compound	symmetry	system	experiment	method	remark	highest zone-center phonon frequency [cm⁻¹]
PbSi5N8	Pm	-	-	GFN1-xTB (tight binding)	without LO-TO splitting	968
CuLuNCl	P3m1	-	-	PBEsol	without LO-TO splitting	637
Hg2Sn	Fm-3m	-	-	PBEsol	without LO-TO splitting	90
ordered Ga0.5Al0.5P	R3m	cell parameters taken from GaAlAs2	-	PBE	without LO-TO splitting	362
AlLaCaO4	I4mm	-	-	SevenNet-l3i5 (machine-learned potential)	without LO-TO splitting	677
TaV4Mo	F-43m	-	-	PET-OMAD-S (machine-learned potential)	without LO-TO splitting	418
AuYOSe	R3m	-	-	MACE-MPA-0 (machine-learned potential)	without LO-TO splitting	236
3R-MoS2	-	uniaxial [11-20] strain of +3.6%	unstrained MoS2 (P63/mmc): highest zone-centre phonon 470 cm⁻¹ (300 K, infrared reflectivity)	PBE+D3(BJ)	without LO-TO splitting	457
rock-salt HfC	Fm-3m	-1% biaxial strain in the (001) plane	-	PBEsol	without LO-TO splitting	480
ZnSiN2	R3m	biaxial ε∥ = -1.6%, (0001) plane	-	PET-MAD-S 1.6 (machine-learned potential)	without LO-TO splitting	1034
Zn2In2O5	P63/mmc	-	-	MACE-MPA-0 (machine-learned potential)	without LO-TO splitting	642
zinc-blende GaN	F-43m	uniaxial [001] strain of +2.4%	unstrained GaN (F-43m): highest zone-centre phonon 552 cm⁻¹	PET-OMAD-S (machine-learned potential)	without LO-TO splitting	529